{"formula": "WVS4", "sg": "No. 187", "xc": "LDA (VWN)", "density of states within about 0.2 eV of the Fermi energy [states/eV per atom]": 0.505, "largest on-site spin moment [μ_B]": 0.000}
{"formula": "HfPtTe4", "sg": "No. 10", "xc": "PBE+D3(BJ)", "heat of formation [eV atom⁻¹]": -0.47}
{"formula": "SrCaAlTaO6", "sg": "No. 216", "case": "keeping the SrCaFeTaO6 lattice", "xc": "LDA", "computed E_gap [eV]": 3.40}
{"formula": "MgCdCu2O4", "sg": "Pm", "xc": "MACE-MPA-0 (machine-learned potential)", "compression modulus [GPa]": 106}
{"formula": "LiMn2S4", "sg": "No. 227", "xc": "r²SCAN", "computed E_gap [eV]": 0.00}
{"formula": "Sc2TiAlO6", "sg": "No. 123", "xc": "MACE-MPA-0 (machine-learned potential)", "remark": "without LO-TO splitting", "highest optical phonon frequency at Γ [1/cm]": 734}
{"formula": "HfZrVS6", "sg": "No. 156", "xc": "r²SCAN", "density of states within about 0.2 eV of the Fermi energy [states/eV per atom]": 0.496, "spin polarisation of the electronic states near the Fermi level [%]": 33.10, "largest on-site spin moment [μ_B]": 1.844}
{"formula": "FeSb", "sg": "P63/mmc", "xc": "MACE-MPA-0 (machine-learned potential)", "mean atomic volume [A^3/atom]": 17.7}
{"formula": "aluminium orthophosphate", "sg": "No. 82", "case": "[110] axis strained uniaxially by -1.2%", "xc": "MACE-MPA-0 (machine-learned potential)", "strain-induced change in total energy [meV atom⁻¹]": 0.315, "σ (uniaxial, tension positive) [GPa]": -0.510}
{"formula": "ordered ZnTe0.25Se0.75", "sg": "No. 160", "xc": "MACE-MPA-0+D3(BJ) (machine-learned potential)", "compression modulus [GPa]": 59}
{"formula": "Al7N2P3As2", "sg": "No. 44", "xc": "GFN1-xTB (tight binding)", "mean atomic volume [A^3/atom]": 18.5}
{"formula": "V2InC", "sg": "No. 194", "case": "[1-100] axis strained uniaxially by +3%", "xc": "PBEsol", "density of states within about 0.2 eV of the Fermi energy [states/eV per atom]": 0.685, "strain-induced change in total energy [meV atom⁻¹]": 9.808, "σ (uniaxial, tension positive) [GPa]": 7.744}
{"formula": "Ba2SnZrO6", "sg": "No. 123", "xc": "PBE", "remark": "without LO-TO splitting", "highest optical phonon frequency at Γ [1/cm]": 686}
{"formula": "cobaltous sulfide", "sg": "No. 194", "case": "at 2 GPa", "xc": "LAK", "density of states within about 0.2 eV of the Fermi energy [states/eV per atom]": 0.513, "average electron speed at the Fermi level [10⁵ m/s]": 3.669}
{"formula": "ordered BeS0.8Te0.2", "sg": "No. 119", "xc": "PET-MAD-S 1.6 (machine-learned potential)", "remark": "without LO-TO splitting", "highest optical phonon frequency at Γ [1/cm]": 634}
{"formula": "BaAs2V2O8", "sg": "No. 148", "xc": "r²SCAN", "net magnetization [Bohr magnetons per atom]": 0.00}
{"formula": "Sr3FeWO7", "sg": "No. 107", "case": "shear strain of +1.8% between the [001] and [110] directions", "xc": "PBE", "⟨dNN⟩ [Å]": 2.100, "d_min(O–first shell) [Å]": 1.873, "first-shell O bond distance (max.) [Å]": 2.048}
{"formula": "aluminum orthotantalate", "sg": "No. 4", "experiment": "AlTaO4 (alumotantite, Pbcn): density 7.47 g/cm³", "xc": "PBEsol", "crystal density [g/cm³]": 7.670, "⟨dNN⟩ [Å]": 1.907, "a-axis lattice constant [Å]": 4.897, "cell parameter along the b axis [Å]": 4.736, "lattice parameter c [Å]": 5.115, "conventional-cell β [deg]": 97.05}
{"formula": "lanthanum scandium oxide", "sg": "No. 156", "xc": "MACE-MPA-0 (machine-learned potential)", "c11 [GPa]": 78.96, "c12 [GPa]": 228.8, "c13 [GPa]": 89.13, "c33 [GPa]": 175.2, "c44 [GPa]": 6.38}
{"formula": "HfSnS2Se2", "case": "sheet, +2% uniaxial strain in its plane, at right angles to a shortest lattice vector, other dimensions held", "xc": "HSE06", "remark": "doubtful", "IP [eV]": 6.63}
{"formula": "HfSnS4", "sg": "No. 12", "case": "[001] axis strained uniaxially by -2.4%", "xc": "PBE+D3(BJ)", "a-axis lattice constant [Å]": 13.09, "cell parameter along the b axis [Å]": 3.643, "lattice parameter c [Å]": 6.206, "crystal density [g/cm³]": 5.346, "⟨dNN⟩ [Å]": 2.551, "d_min(Hf–first shell) [Å]": 2.539}
{"formula": "cubic perovskite AlLaO3", "experiment": "volume 11.11 Å³/atom (diffraction)", "xc": "r²SCAN", "mean atomic volume [A^3/atom]": 10.9}
{"formula": "PdNiSi", "sg": "P-62m", "xc": "LDA", "mean atomic volume [A^3/atom]": 12.0}
{"formula": "ordered Cd0.25Zn0.75S", "sg": "No. 156", "case": "(10-10) biaxial strain, ε = +1.5%", "xc": "Stillinger-Weber (force field)", "mean atomic volume [A^3/atom]": 21.3}
{"formula": "Ga3AlP4", "sg": "Amm2", "case": "at 6 GPa", "xc": "PBEsol", "remark": "doubtful", "conduction-band effective mass [m₀]": 0.40}
{"formula": "ZrTaNb2N4", "sg": "No. 187", "xc": "PET-MAD-S 1.6 (machine-learned potential)", "softest optical mode frequency at q = 0 (negative if unstable) [1/cm]": 100.5}
{"formula": "ordered In0.5Ga0.5As0.5Sb0.5", "sg": "No. 160", "case": "(0001) biaxial strain, ε = +1%", "xc": "LDA", "mean atomic volume [A^3/atom]": 28.2}
{"formula": "ordered Cd0.5Hg0.5BeS2", "sg": "No. 156", "xc": "PET-OMat-S (machine-learned potential)", "heat of formation [eV atom⁻¹]": -0.57}
{"formula": "ordered Sn1.5Si1.5Pb2", "sg": "No. 8", "xc": "PBEsol", "density of states within about 0.2 eV of the Fermi energy [states/eV per atom]": 0.151}
{"formula": "In2GaAlSe6", "sg": "Cm", "xc": "PBEsol", "crystal density [g/cm³]": 5.529, "⟨dNN⟩ [Å]": 2.527, "a-axis lattice constant [Å]": 16.32, "cell parameter along the b axis [Å]": 3.928, "lattice parameter c [Å]": 7.683, "conventional-cell β [deg]": 102.7}
{"formula": "Mo4Mn9As", "sg": "No. 194", "xc": "PBE", "heat of formation [eV atom⁻¹]": 0.35}
{"formula": "ordered WSe1.75Te0.25", "sg": "No. 8", "xc": "PBE+D3(BJ)", "d_min(W–first shell) [Å]": 2.533, "first-shell W bond distance (max.) [Å]": 2.710}